{"formula": "W₂IrCo", "sg": "P4/mmm", "case": "at the lattice parameters of W₂IrRh", "xc": "HSE", "calculated band gap [eV]": 0.0}
{"formula": "ScAu₄", "sg": "C2/m", "xc": "HSE", "calculated band gap [eV]": 0.0}
{"formula": "SrScIr₄", "sg": "F-43m", "xc": "GGA-PBEsol", "calculated band gap [eV]": 0.0}
{"formula": "LaSeF (lanthanum fluoride selenide)", "sg": "R-3m", "case": "at the lattice parameters of LaSF", "lab value": "unstrained LaSeF (P4/nmm): band gap = 2.2 eV", "xc": "HSE", "calculated band gap [eV]": 3.2}
{"formula": "Cu₂CdGeSe₃Te", "sg": "Cm", "case": "ε_[010] = +1%, uniaxial", "xc": "r2SCANh", "remark": "doubtful: the step to a band edge, which was taken from another method's bands, may not hold here", "calculated band gap [eV]": 0.7}
{"formula": "LaHgAsO", "sg": "P4/nmm", "xc": "HSE", "calculated band gap [eV]": 0.8}
{"formula": "YPSe4", "sg": "P-1", "xc": "r2SCAN+rVV10", "calculated band gap [eV]": 1.6}
{"formula": "ordered Mg₀.₅Zn₀.₅SiSb₂", "sg": "I-4", "xc": "HSE", "calculated band gap [eV]": 1.1}
{"formula": "stannite Cu2CdGeSe4", "sg": "I-42m", "case": "-3.6% biaxial strain in the (001) plane, other dimensions held", "lab value": "unstrained Cu2CdGeSe4 (tetragonal stannite, I-42m): band gap = 1.2 eV (single crystal, 300 K, optical absorption)", "xc": "GW (G₀W₀@r2SCAN)", "calculated band gap [eV]": 0.7}
{"formula": "HfPdCu", "sg": "I4mm", "xc": "HISS+SOC", "calculated band gap [eV]": 0.0}
{"formula": "Ta4TiCN4", "sg": "P3m1", "xc": "HSE", "calculated band gap [eV]": 0.0}
{"formula": "HfSi₄C₅", "sg": "Cm", "xc": "HSE", "calculated band gap [eV]": 0.0}